## triclinic KCaZr2F11 (potassium calcium zirconium fluoride) (space group P-1, no. 2)
DFT (r2SCAN) results
volume per atom: 16.5 Å^3/atom

## KNiFeF6 (space group P42/mmc)
r2SCAN+U results
volume per atom: 13.7 Å^3/atom

## Ti2Ni5Pt (space group Cmcm)
DFT (PBE) results
volume per atom: 12.4 Å^3/atom

## orthorhombic PtAl2MoO6 (platinum aluminum molybdenum oxide) (space group Cmmm, no. 65)
DFT (r2SCAN) results
volume per atom: 9.6 Å^3/atom

## monoclinic Li4AgI5 (lithium silver iodide) (space group Cc, no. 9)
DFT (PBE) results
volume per atom: 34.0 Å^3/atom

## trigonal Ba-Mg-Bi compound BaMg2Bi2 (space group P-3m1, no. 164)
DFT (r2SCAN) results
volume per atom: 34.2 Å^3/atom
experimental value: volume = 33.63 Å³/atom (diffraction)

## cubic Na3TaS4 (sodium tantalum sulfide) (space group P-43n, no. 218)
r2SCAN+rVV10 results
volume per atom: 25.6 Å^3/atom

## tetragonal SrFe2Ge2 (strontium iron germanide) (space group I4/mmm, no. 139)
DFT (PBE) results
volume per atom: 18.6 Å^3/atom

## rhombohedral Sr2AsBr (space group R-3m, no. 166)
DFT (PBE) results
volume per atom: 33.8 Å^3/atom

## tetragonal LiLuW2O8 (lithium lutetium tungsten oxide) (space group I-4, no. 82)
DFT (r2SCAN) results
volume per atom: 11.9 Å^3/atom

## tetragonal La5Cu2O10 (lanthanum copper oxide) (space group I4/mmm, no. 139)
DFT (PBE) results
volume per atom: 14.9 Å^3/atom

## defect chalcopyrite Ga2CdS4 (space group I-4, no. 82)
r2SCANh results
volume per atom: 22.8 Å^3/atom
experimental value: volume = 22.37 Å³/atom (diffraction)

## orthorhombic PaB (protactinium boride) (space group Cmcm, no. 63)
DFT (r2SCAN) results
volume per atom: 15.4 Å^3/atom

## MnNbI4 (space group P2/m)
r2SCAN+U+rVV10 results
volume per atom: 33.5 Å^3/atom

## triclinic PbNbBF10 (space group P1, no. 1)
r2SCAN+rVV10 results
volume per atom: 13.8 Å^3/atom

## WC-type MoN
DFT (PBE) results
volume per atom: 10.2 Å^3/atom
experimental value: MoN (P63mc): volume = 10.01 Å³/atom (diffraction)

## monoclinic Sn2Hf5Te3Se9 (space group Cm, no. 8)
r2SCAN+rVV10 results
volume per atom: 28.0 Å^3/atom

## β-CoCsO2
r2SCAN+U results
volume per atom: 19.3 Å^3/atom

## triclinic NiMn2VO6 (nickel manganese vanadium oxide) (space group P1, no. 1)
r2SCAN+U+rVV10 results
volume per atom: 9.9 Å^3/atom

## monoclinic Na2OsTaO6 (sodium osmium tantalum oxide) (space group P21/c, no. 14)
DFT (r2SCAN) results
volume per atom: 11.4 Å^3/atom

## MnRh2Si2 (space group Pnma)
DFT (r2SCAN) results
volume per atom: 14.2 Å^3/atom

## CuNiF6 (space group P-1)
r2SCAN+U results
volume per atom: 10.9 Å^3/atom

## tetragonal YLuO2I2 (space group P4mm, no. 99)
r2SCAN+rVV10 results
volume per atom: 23.1 Å^3/atom

## orthorhombic Fe2P2O7 (space group Pmn21, no. 31)
r2SCAN+U results
volume per atom: 16.4 Å^3/atom
experimental value: Fe2P2O7 (P21/c): volume = 10.37 Å³/atom (296 K, diffraction)